Simulation summary

Sc3AlO6 (P-3m1, #164) by DFT-r2SCAN → E_form -3.4 eV per atom
Mg2CdZnSe4 (P-4m2) by DFT-PBEsol → static k value 9
K3Sc3Se2STe3 (Cm, #8) by TM → hole effective mass (harmonic mean over directions) 0.348 m0, energy of mixing ΔE_mix (reference states: KScSeTe and KScSTe, both in space group R3m) 0.701 meV atom⁻¹
Bi4O2S2TeSe (Cm, #8) by DFT-PBEsol → electron band mass 0.24 m0
FrAuS (Cmcm, #63) by DFT-r2SCAN → static k value 8
Zr2PtPdSi2 (P-6m2, #187) by DFT-r2SCAN (remark: doubtful: it relaxed to a cell whose proportions differ from the given one's by over 8%) → elastic stiffness coefficient c33 141.8 GPa, elastic stiffness coefficient c44 69.00 GPa, polarization-averaged intraband plasma energy 4.353 eV, Drude ħω_p (ab-plane component) 4.042 eV, Drude plasma energy ħω_p along the c axis 4.916 eV, orientationally averaged ρλ figure of merit 13.31 10⁻¹⁶ Ω m²
Sr2SbH (P4/nmm, #129) by WC → computed lowest direct band-gap energy E_dir 1.083 eV
Mg4Pd3In (P4/mmm) by SCAN+rVV10 → volume 17 A^3/atom
4H-silver, +2% equibiaxial strain in (0001) by DFT-HSE06 → volume 18 A^3/atom; vs experiment: unstrained Ag (P63/mmc): volume = 18.04 Å³/atom (diffraction)
Ca2MgNBi (P4/mmm) by DFT-PBEsol → elastic stiffness coefficient c44 63.89 GPa, Poisson's ratio from the Hill-averaged bulk and shear moduli 0.183, longitudinal wave speed cL in a polycrystal 5.038 km/s, polycrystalline transverse sound velocity 3.137 km/s, Debye temperature derived from elastic moduli 374.1 K
chalcopyrite zinc silicon phosphide (I-42d, #122), uniaxially strained by -3% along [110] by DFT-r2SCAN → lattice parameter along the a axis 5.298 angstrom, cell length c 10.61 angstrom, density 3.469 g/cm^3, ⟨dNN⟩ 2.264 angstrom, minimum distance from P to its nearest neighbors 2.240 angstrom, longest P bond length in the first coordination shell 2.354 angstrom; vs experiment: unstrained ZnSiP2 (I-42d): density = 3.39 g/cm³ (X-ray); unstrained ZnSiP2 (chalcopyrite, I-42d): a = 5.4, c = 10.441 Å (298 K)
Pb2Sn2SeSTe2 (P2/m, #10) by GAM (remark: doubtful: the cell and its end members may not have kept one structure) → energy of mixing ΔE_mix (reference states: PbSnSeTe and PbSnSTe, both in space group P2/m) 5.618 meV atom⁻¹
Mg5In (P-62m, #189) by LDA (VWN) → computed electronic band gap 0.0 eV
CASN (P21, #4) by HSEsol → computed electronic band gap 4.7 eV; vs experiment: CaAlSiN3 (Cmc21): optical gap = 5.3 eV (powder, absorption edge, approximate, diffuse reflection)
LiCdPTe4 (I-4, #82), uniaxially strained by -0.8% along [110] by PET-OMat-S (machine-learned potential) → volume 35 A^3/atom
Bi2AsSeS (C2/m, #12) by DFT-HSE06 (remark: doubtful: it includes the strain energy of another functional's geometry) → energy of mixing ΔE_mix (reference states: Bi2AsS2 and Bi2AsSe2, both in space group C2/m) -0.848 meV atom⁻¹
VPt (Pm-3m), on the lattice of VRu by rSCAN (remark: doubtful) → density of electronic states g(E) within roughly 0.2 eV on either side of the Fermi level 1.285 states/eV per atom, average vF 3.507 10⁵ m/s, electron spin polarization in an energy window around EF 42.35 %
Lu2Ag2Se3S (Cm, #8), at 2 gigapascals by DFT-PBEsol → static k value 15
AgSnSb2 (Cmmm, #65) by DFT-PBEsol → Debye temperature derived from elastic moduli 175.0 K
TiAuIn2 (P4/mmm, #123), uniaxially strained by -1.2% along [001] by DFT-HSE06 → density of electronic states g(E) within roughly 0.2 eV on either side of the Fermi level 0.446 states/eV per atom, average vF 5.248 10⁵ m/s, energy difference ΔE with respect to the unstrained lattice 0.763 meV atom⁻¹, uniaxial stress σ (positive in tension) -1.351 GPa
hexacelsian (barium aluminosilicate) (P-3, #147) by DFT-PBEsol → frequency of the lowest Γ-point optical mode (negative values denote imaginary frequencies) 82.99 cm⁻¹
Ge3Si6C (Cm, #8) by r²SCAN+rVV10 → volume 19 A^3/atom
LaLu2NO2 (P-3m1, #164) by DFT-PBEsol → in-plane ρ0 × λ (⊥ c) 21.18 10⁻¹⁶ Ω m², ρ × λ parallel to the c axis 32.81 10⁻¹⁶ Ω m², Poisson's ratio from the Hill-averaged bulk and shear moduli 0.207, longitudinal wave speed cL in a polycrystal 5.431 km/s, polycrystalline transverse sound velocity 3.302 km/s, Debye temperature derived from elastic moduli 451.6 K
Cd3HgS2Se2 (R3m) by DFT-PBEsol → B0 56 GPa
Mg3RhAl3Si2 (P-62m, #189) by rSCAN (remark: doubtful: it includes the strain energy of another functional's geometry) → E_form -0.4 eV per atom
HgSb2Te2Cl2 (C2/m, #12) by DFT-PBEsol → volume 29 A^3/atom
Mg2La3Ga (Cmmm) by DFT-PBEsol → volume 28 A^3/atom
ScSnSbTe4 (R3m), +2% uniaxial strain along [0001] by HSEsol → computed lowest direct band-gap energy E_dir 0.736 eV
Hf2AlB6 (P6/mmm, #191) by DFT-HSE06 → frequency of the lowest Γ-point optical mode (negative values denote imaginary frequencies) 190.9 cm⁻¹
MgAuIn (F-43m, #216) by DFT-PBEsol → E_form -0.4 eV per atom
CdSnTeO6 (P312, #149) by BEEF-vdW (remark: without LO-TO splitting) → top zone-centre optical mode 633 cm⁻¹
NbV2MoB4 (Amm2) by PET-MAD-S 1.6 (machine-learned potential) → modulus of rigidity (Hill average) 191.5 GPa, modulus of elasticity (Hill average) 452.7 GPa, Poisson's ratio from the Hill-averaged bulk and shear moduli 0.182, longitudinal wave speed cL in a polycrystal 8.416 km/s, polycrystalline transverse sound velocity 5.249 km/s, Debye temperature derived from elastic moduli 800.0 K